| formula | space group | system | theory | remark | result | expt. |
|---|---|---|---|---|---|---|
| trigonal C9Si7 | P3m1 | - | DFT-r2SCAN | - | DOS within ~0.4 eV of E_F 0.150 states/eV per atom | - |
| rhombohedral LaAlO3 | R-3c | - | vdW-DF2 | - | calculated minimum direct band gap 4.107 eV | band gap 5.6 eV (single crystal, optical measurement) |
| tetragonal Cu2CrGeSe4 | I-42m | - | DFT-r2SCAN | - | net spin moment 0.50 μB per atom | - |
| InB2P2Sb | P3m1 | - | DFT-r2SCAN | - | E_f 0.17 eV per atom | - |
| cubic Ce3FeIn | Pm-3m | - | PET-OMat-S (machine-learned potential) | - | longitudinal wave speed c_L in a polycrystal 3.319 km s⁻¹; aggregate shear-wave velocity V_S 1.595 km s⁻¹; Debye temperature (elastic) 179.4 K | - |
| triclinic C28H30O2S2 | P-1 | - | r2SCAN+D3(BJ) | - | calculated band gap E_g 0.77 eV | - |
| rhombohedral Zr4NbCN4 | R3m | (0001) biaxial strain, ε_∥ = +3.6%, ε_⊥ = 0 | DFT-PBEsol | doubtful: the k-mesh, or the interpolation on it, may be too coarse | DOS within ~0.2 eV of E_F 0.348 states/eV per atom | - |
| Ca2CuO3 | Immm | - | DFT-HSE06 | - | calculated band gap E_g 0.00 eV | band gap 1.7 eV (electron spectroscopy) |
| PdTaF6 | C2/m | - | rev-vdW-DF2 | - | E_f -2.53 eV per atom | - |
| cubic Pb4Po3Te | Pm-3m | - | PET-MAD-S 1.6 (machine-learned potential) | - | longitudinal wave speed c_L in a polycrystal 2.514 km s⁻¹; aggregate shear-wave velocity V_S 1.263 km s⁻¹; Debye temperature (elastic) 126.9 K | - |
| cubic Ba2MgSeO6 | Fm-3m | - | revTPSS | - | mean atomic volume 12.7 Å³ per atom | - |
| BaSrZr2O6 | Amm2 | -2% biaxial strain in the (100) plane | rigid-ion Morse (force field) | doubtful | strain energy 17.18 meV per atom; mean in-plane normal stress in the tension-positive convention -9.971 GPa | - |
| orthorhombic Ba2AuN | Cmcm | - | DFT-PBEsol | - | lowest q = 0 optical phonon frequency ν_opt (minus sign if imaginary) -67.29 cm^-1 | - |
| rhombohedral Cu3TaS3Te | R3m | [1-100] axis strained by +2%, remaining dimensions unchanged | rev-vdW-DF2 | - | harmonic mean of the directional hole effective masses 0.658 mₑ | - |
| trigonal TlGaSSe | P3m1 | - | DFT (LDA) | - | C44 18.56 GPa; Poisson's ratio (Voigt–Reuss–Hill average) 0.266 | - |
| tetragonal FeNi5Al2 | I4/mmm | - | DFT-PBEsol | - | mean atomic volume 11.1 Å³ per atom | - |
| In2Ga5As6Sb | R3m | - | MS0 | doubtful: it includes the strain energy of another functional's geometry | E_f -0.27 eV per atom | - |
| SrCoCuGa2 | P4/mmm | - | MACE-MPA-0 (machine-learned potential) | - | C44 16.59 GPa; Poisson's ratio (Voigt–Reuss–Hill average) 0.283; longitudinal wave speed c_L in a polycrystal 4.287 km s⁻¹; aggregate shear-wave velocity V_S 2.360 km s⁻¹; Debye temperature (elastic) 288.7 K | - |
| cubic Xe | Im-3m | at a pressure of 1 GPa | GW (G0W0 from HSE06) | - | lowest photon energy hν with α ≥ 10 μm⁻¹ 10.04 eV; reflectivity at 589 nm 4.476 %; index of refraction at 589 nm 1.537; imaginary refractive index (589 nm) 0.000; index of refraction at 193 nm 1.656; imaginary refractive index (193 nm) 0.000 | Xe (solid, Fm-3m) at ambient pressure: refractive index 1.49 (40 K) |
| trigonal Ba3CaRu2O9 | P-3m1 | - | DFT (LDA) | - | calculated band gap E_g 0.00 eV | - |
| LaAg2Si2 | I4/mmm | - | DFT-r2SCAN | - | E_f -0.50 eV per atom | - |
| trigonal Sn2VSe4Te2 | P3m1 | - | PBEsol+DMFT | - | largest paramagnetic-state d-shell local moment at long times 1.024 μB; maximum short-time (τ = 0) d-shell moment 2.213 μB; quasiparticle mass renormalisation 1.501 | - |
| monoclinic NiCo2Se4 | - | - | BEEF-vdW | - | E_f -0.24 eV per atom | - |
| Sc3Hf2TaIr6 | Cmmm | - | DFT-HSE06 | - | mean atomic volume 16.8 Å³ per atom | - |
| hexagonal Y3Ni2Hg3 | P-62m | - | DFT-PBEsol | - | calculated band gap E_g 0.00 eV | - |
| tetragonal VAu6Cu | P4/mmm | - | MACE-MPA-0 (machine-learned potential) | - | G_H 28.13 GPa; Young's modulus E in the Hill approximation 78.66 GPa; Poisson's ratio (Voigt–Reuss–Hill average) 0.398; longitudinal wave speed c_L in a polycrystal 3.245 km s⁻¹; aggregate shear-wave velocity V_S 1.337 km s⁻¹; Debye temperature (elastic) 174.8 K | - |
| SrMoO3 | Imma | +2.25% shear strain between [100] and [001] | DFT-r2SCAN | doubtful | DOS within ~0.2 eV of E_F 0.410 states/eV per atom | - |
| rhombohedral In2Al5As4P3 | R3m | at a pressure of 2 GPa | r2SCAN+rVV10 | - | calculated band gap E_g 0.99 eV | - |
| monoclinic Ba2Pt2Au2BiAsSn2 | Pm | - | SOGGA11 | - | E_f -0.77 eV per atom | - |
| monoclinic Li3UO4 | P2/c | - | PBEsol+U | - | highest spin magnetic moment among all atomic sites 0.835 μB | - |
| cubic Rb2AgBiBr6 | Fm-3m | -2% strain applied along the [111] axis | DFT-PBEsol | - | strain energy 0.766 meV per atom; uniaxial stress σ (positive in tension) -0.332 GPa | - |
| tetragonal La2Rh4FeSb3 | P-4m2 | keeping the La2Rh4FeAs3 lattice | DFT-r2SCAN | - | calculated band gap E_g 0.00 eV | - |